compound, symmetry, case, functional, remark, result, observed
perovskite cesium cadmium fluoride, -, (001)-plane biaxial strain: +1%, DFT-PBEsol, -, "energy relative to the unstrained cell 1.266 meV/atom; mean in-plane stress, positive in tension 1.162 GPa", -
TaNiSi, F-43m, -, DFT-PBEsol, -, formation energy -0.38 eV/atom, -
dicalcium nitride, R-3m, at 3 GPa, DFT-PBEsol, -, change in volume -7.252 %, -
half-Heusler MgAgAs, -, -, hybrid DFT (HSE06), -, calculated band gap 0.00 eV, -
Hf2TiC2N, P3m1, -, DFT-PBEsol, -, calculated band gap 0.00 eV, -
HfAu2Zn, Fm-3m, -, PET-OMAD-S (machine-learned potential), -, formation energy -0.47 eV/atom, -
AlBN2, P3m1, -, HSEsol, -, calculated smallest direct gap 6.465 eV, -
rhombohedral aluminum carbide, -, +1.5% strain applied along the [0001] axis, DFT-PBEsol, -, lattice constant a 3.333 Å; lattice constant c 25.36 Å; density 2.940 g/cm³; mean distance to the nearest neighbour 1.978 Å; shortest distance from Al to its first shell of neighbours 1.941 Å; longest distance from Al to its first shell of neighbours 2.202 Å, "unstrained Al4C3 (D71, R-3m): a = 3.33, c = 24.94 Å, density 2.95 g/cm³"
ZrHg3, Pm-3m, -, TPSS, -, calculated band gap 0.00 eV, "band gap 0 eV (a metal, no gap)"
AlBAs2, R3m, -, PET-OMAD-S (machine-learned potential), -, shear modulus (Hill average) 49.48 GPa; Young's modulus (Hill average) 124.4 GPa; elastic constant C11 143.2 GPa; elastic constant C12 44.66 GPa; elastic constant C13 49.60 GPa; elastic constant C33 206.9 GPa, -
rhombohedral germanium telluride, -, -, DFT-PBEsol, -, formation energy -0.12 eV/atom, "formation enthalpy -7.8 kcal/mol, or -0.169 eV/atom (298 K)"
cubic barium fluoride, -, -, PET-OMat-S+D3(BJ) (machine-learned potential), -, mean lattice thermal conductivity at 300 K 6.920 W/(m K); mean lattice thermal conductivity at 300 K with a single isotope of each element 6.936 W/(m K), "thermal conductivity 0.109 W/(cm K) (single crystal, 305 K)"
B2 CoAl, Pm-3m, -, DFT-PBEsol, -, bulk modulus 196 GPa, bulk modulus 162 GPa
zinc-blende CdTe, F-43m, +2.25% biaxial strain in the (111) plane, PET-OMat-S+D3(BJ) (machine-learned potential), -, mean lattice thermal conductivity at 300 K 5.116 W/(m K); lattice thermal conductivity across the c axis at 300 K 5.288 W/(m K); lattice thermal conductivity along the c axis at 300 K 4.772 W/(m K); mean lattice thermal conductivity at 300 K with a single isotope of each element 5.212 W/(m K), "unstrained CdTe (F-43m): thermal conductivity 6.3 W/(m K), thermal conductivity 6.28 W/(m K) (lattice part); unstrained CdTe (cubic, F-43m): thermal conductivity 6.3 W/(m K) (300 K)"
BeNi, Pm-3m, -, PET-OMAD-S (machine-learned potential), without LO-TO splitting, highest zone-center phonon 495 cm-1, -
AlAg, P3m1, -, DFT-PBEsol, -, volume 16.3 Å³/atom, AlAg (R-3m): volume 17.18 Å³/atom (diffraction)
NbMoGe4, P4/mmm, -, PET-OMat-S (machine-learned potential), without LO-TO splitting, highest zone-center phonon 231 cm-1, -
Cs4ClF3, Pm-3m, -, DFT (r2SCAN), doubtful: it includes the strain energy of another functional's geometry, formation energy -2.62 eV/atom, -
wurtzite ZnTe, P63mc, at 3 GPa, DFT (LDA), -, electron effective mass 0.18 m_e, "ZnTe (cubic, F-43m) at ambient pressure: electron mass 0.122 m_e"
ScInGaN3, P3m1, -, DFT-PBEsol, -, hole mass (harmonic mean over directions) 0.647 m_e; shear modulus (Hill average) 106.3 GPa; Young's modulus (Hill average) 271.7 GPa; elastic constant C11 377.4 GPa; elastic constant C12 139.1 GPa, -
RuCoSi2, P4/mmm, -, DFT-PBEsol, without LO-TO splitting, highest zone-center phonon 467 cm-1, -
AlB2-type tantalum diboride, -, shear strain of +1.8% between the [1-100] and [0001] directions, DFT (r2SCAN), -, resistivity at 300 K 11.9 μΩ cm, "unstrained TaB2 (AlB2 type, P6/mmm): resistivity 33 μΩ cm"
potassium sulfide, Fm-3m, -, DFT-PBEsol, -, calculated band gap 2.37 eV, -
β-lithium antimonide, -, "-2.25% uniaxial deformation along [111], cell otherwise fixed", DFT (r2SCAN), -, calculated band gap 1.06 eV, "unstrained Li3Sb (β, Fm-3m): band gap 1.25 eV"